DFT results

Calculations on Cu2Na2PaSe4 (C2/m, monoclinic) with r2SCAN shifted to the HSE06 gap yield a refractive index in the long-wavelength limit of 2.51, a clamped-ion dielectric permittivity ε(∞) of 6.29, an optical constant n at 589 nm of 2.72, an optical birefringence (λ → ∞) of 0.200, a 589 nm birefringence of 0.232 and a direct optical absorption onset E_onset at 1 μm⁻¹ of 1.65 eV. With r2SCAN, we obtain for EuSi6 (Cmcm, orthorhombic) a product of resistivity and electron mean free path along the least favourable axis of 48.7 ×10⁻¹⁶ Ω m² and a transport spin polarization Pt of -7 %. With r2SCAN, we obtain for CaSr2Zn (P4/mmm, tetragonal) a formation energy per atom of -0.09 eV atom⁻¹. With r2SCAN, we obtain for SnY6Zn5 (Immm, orthorhombic) an interband ε2 at 3 eV of 14 and an interband ε2 at 5 eV of 5.1. With r2SCAN, we obtain for Sr2PdGa4Ge3 (P-4m2) a mean Bader atomic volume of strontium of 19.3 Å3, a mean Bader atomic volume of palladium of 23.7 Å3, a mean Bader atomic volume of gallium of 18.9 Å3 and a mean Bader atomic volume of germanium of 24.4 Å3. With r2SCAN shifted to the HSE06 gap, we obtain for I6O18PaRb2 (R-3, rhombohedral) a real part of the refractive index at 589 nm with the electric field perpendicular to c of 1.90 and a nc(589 nm) of 1.98. With r2SCAN, we obtain for Ni2Se3 (R-3c, rhombohedral) a Ni 3d PDOS at EF (states/eV/Ni atom) of 0.54 and a Se 4p PDOS at EF (states/eV/Se atom) of 0.41. With r2SCAN, we obtain for Ag3Ca4Zn (Pmm2, orthorhombic) an interband ε2 at 0.5 eV of 92, an interband ε2 at 0.75 eV of 39, an interband ε2 at 1 eV of 26, an interband ε2 at 1.25 eV of 19, an interband ε2 at 1.5 eV of 12 and an interband ε2 at 2 eV of 9.4. Calculations on Zr6PtAl2 (P-62m) with r2SCAN yield an intraband plasma frequency of 3.75 eV, a Fermi velocity vF (rms) of 3.42 ×10⁵ m/s, a resistivity–mean free path product (ρλ) of 13.2 ×10⁻¹⁶ Ω m², a minimum plasma frequency of 2.28 eV, a maximum Drude plasma frequency of 5.63 eV and a best-axis ρλ of 6.60 ×10⁻¹⁶ Ω m². With r2SCAN, we obtain for L21 Au2InLu a shear modulus G of 23.2 GPa, a modulus of elasticity in tension of 65.0 GPa, a Poisson's ratio σ of 0.40, a crystal density of 14.1 g/cc, a hydrostatic bulk modulus of 109 GPa and a universal anisotropy of 3.0. In the lab, it shows a bulk modulus of 112.5 GPa (powder). With r2SCAN, we obtain for In3IrMg4 (P4/mmm, tetragonal) a L* (CIELAB colour) of 89, a redness (a*) of 4, a CIELAB yellow-blue coordinate b* of 0.00 and a C* value in CIELAB color space of 4. With r2SCAN, we obtain for MnZr2 (P-3m1, trigonal) a density of states at the Fermi level of 0.67 per eV per atom. Calculations on BaAu5In (R-3m) with r2SCAN yield a wavelength of the reflectance dip of 390 nm and a reflectivity at the bottom of the spectral dip of 44 %. With r2SCAN+rVV10, we obtain for Be2(BO3)(OH)·H2O (Cc, monoclinic) an in-plane electron mass of 0.57 mₑ, an electron effective mass for density of states calculations of 0.54 mₑ, a CB effective density of states at 300 K of 1e+19 cm⁻³, an energy separation between the two lowest conduction bands of 1.21 eV, an effective hole mass of 7.8 mₑ and an effective mass of holes within the layers of 7.8 mₑ. Calculations on BiCo5Zr12 (Immm, orthorhombic) with r2SCAN yield a dNN(Co–Co) of 2.48 Å, a NN Zr–Co separation of 2.48 Å and a NN Zr–Bi separation of 3.16 Å. With r2SCAN, we obtain for CeO5Pu (C2/c, monoclinic) a magnetic moment at the Pu site of 1.79 μB. Calculations on FeRh5Zn4 (P4/mmm, tetragonal) with r2SCAN yield a shear modulus G of 88.0 GPa, a modulus of elasticity in tension of 230 GPa, a Poisson's ratio σ of 0.31, a crystal density of 10.4 g/cc, a hydrostatic bulk modulus of 200 GPa and a universal anisotropy of 0.55. Calculations on C2Nb4Zn (Cmcm, orthorhombic) with r2SCAN yield a volume-specific absorption cross-section σ_abs/V of a small sphere in H₂O (400–700 nm) of 13 μm²/μm³ and a volume-specific absorption cross-section σ_abs/V of a small sphere in H₂O (700–1350 nm) of 5.1 μm²/μm³. Calculations on Ba3Bi2O6 (P-1, triclinic) with HSE06 yield a theoretical direct band gap of 4.08 eV, a theoretical E_gap with SO coupling of 3.99 eV and a theoretical smallest direct gap including spin–orbit coupling (SOC) of 4.01 eV. Calculations on Cs3H5Mn (I4/mcm, tetragonal) with r2SCAN yield a net magnetization of 0.00 μB/atom. Calculations on Br2Cs2F2Yb (I4/mmm, tetragonal) with r2SCAN+rVV10 yield a formation energy per atom of -2.81 eV atom⁻¹. With r2SCAN, we obtain for Ag4CaSc3 (P4/mmm, tetragonal) an interband ε2 at 3 eV of 6.1 and an interband ε2 at 5 eV of 5.9. With r2SCAN+rVV10, we obtain for ordered Mg0.75Cd0.25Te (P-43m, cubic) an electron band mass of 0.20 mₑ. With r2SCAN, we obtain for ordered Hf4.5Ti0.5In (P4/mmm, tetragonal) a Vzz at the Ti nucleus of -2.64 ×10²¹ V/m², a η of the EFG at Ti of 0.00, an absolute value of eQV_zz/h at the titanium nucleus of 15.7 MHz, a max. NQR freq. (Ti) of 3.37 MHz, a Vzz at the In nucleus of 2.62 ×10²¹ V/m² and a η of the EFG at In of 0.00.